Computed values

formula & space group & system & functional & volume per atom [A^3/atom] & measured \\
\hline
CsCl-type CsAu & Pm-3m & - & PET-MAD-S 1.6 (machine-learned potential) & 39 & volume 38.71 Å³/atom (diffraction) \\
InGa4P3As2 & R3m & +2% uniaxial strain along [0001] & PBE & 23 & - \\
tetragonal MgLiH2 & P4/mmm & - & r2SCAN & 12 & - \\
trigonal Zn3Cd3S4Se2 & P3m1 & - & Stillinger-Weber (force field) & 23 & - \\